DFT results

According to TASK, the (110) facet of Bi1 Ga1 Pd2 Ti2 (space group No. 122) (film thickness 4.3 Å) (remark: doubtful: the gap is so narrow that the bands may be crossed or inverted) has a calculated smallest direct gap of 0.231 eV.

At the r2SCAN level, the (100) surface of SrIn2I4 (space group C2/m) (6.1 Å film) shows a calculated smallest direct gap of 3.008 eV.

According to HISS, silver aluminate (space group No. 122) has a calculated smallest direct gap of 3.540 eV.

At the HSE06 level, the (010) surface of Cs2SrSn2Se4 (space group C2/m) (6.3 Å film) (remark: doubtful: the cells may differ in a second way, such as a distortion that only some of them made, so their differences needn't come from the stated change) shows a calculated smallest direct gap of 2.349 eV.

At the HSE06 level, the (311) surface of Li2O (space group Fm-3m) (5.5 Å film) shows a calculated smallest direct gap of 3.541 eV.

According to HSE12, a sheet of SiP (space group R3m) (2 layers) has a calculated smallest direct gap of 3.007 eV and a hole mass (harmonic mean over directions) of 4.349 m_e. Experiment gives bulk SiP (Cmc21) a band gap of 1.71 eV.

At the HSE06 level, the (100) facet of Br1 O4 Rb1 (space group No. 62) (film thickness 4.7 Å) shows a calculated smallest direct gap of 6.234 eV.

At the PBEsol level, Se4 Sr5 Te1 (space group No. 87) shows a calculated smallest direct gap of 2.258 eV.

According to HSE06, the (010) surface of La2SnO5 (space group Pbam) (9.7 Å film) has a calculated smallest direct gap of 3.801 eV.

At the r2SCAN level, the (001) facet of Br4 Hg1 Tl2 (space group No. 12) (film thickness 7.4 Å) shows a calculated smallest direct gap of 2.772 eV.

At the HSE06 level, Ge1 Ir1 Se1 (space group No. 4) shows a calculated smallest direct gap of 1.517 eV.

According to HISS+SOC, HgZnTe2 (space group Pmn21) has a calculated smallest direct gap of 0.887 eV.

At the HISS level, Ag1 Bi2 Cl1 Se3 (space group No. 11) shows a calculated smallest direct gap of 1.837 eV.

According to HISS, Ba2 Bi2 Sn1 (space group No. 36) has a calculated smallest direct gap of 0.681 eV.

According to HSE06, LaVO4 (space group I41/a) has a calculated smallest direct gap of 4.932 eV.

According to HISS+SOC, the (100) facet of Cs2 Sb1 Tl1 (space group No. 44) (film thickness 9.2 Å) has a calculated smallest direct gap of 1.119 eV.

According to r2SCAN, a (10-10)-oriented slab of Mg1 O3 Zn2 (around 10 Å thick, {211} surface in the parent cubic setting, substitutional Sn on the outermost Zn sites) has a calculated smallest direct gap of 1.541 eV.

At the HSE06 level, the (010) surface of GaAlAsSb (space group Pmm2) (18.8 Å film) shows a calculated smallest direct gap of 1.481 eV.

According to vdW-DF2, the (100) facet of zinc telluride (space group No. 136) (film thickness 7.4 Å) has a calculated smallest direct gap of 0.497 eV. When bulk ZnTe (zincblende, F-43m) is measured, the band gap is 2.3 eV.

At the HSEsol level, the (100) surface of Ag2InGaSe2Te2 (space group C2) (15.6 Å film) shows a calculated smallest direct gap of 0.900 eV.

At the PBEsol level, the (11-20) facet of Cl6 K1 Mg1 Sb1 (space group No. 149) (film thickness 13.4 Å) shows a calculated smallest direct gap of 3.246 eV.

According to vdW-DF2, La2 O2 Pd1 (space group No. 139) has a calculated smallest direct gap of 0.724 eV.

At the HSE06 level, the (110) facet of pyrite-type lead dioxide (space group No. 205) (film thickness 7.6 Å) shows a calculated smallest direct gap of 0.936 eV.

According to HSE06, the (0001) facet of I3 In1 Sn1 (space group No. 148) (film thickness 7.8 Å) has a calculated smallest direct gap of 2.638 eV.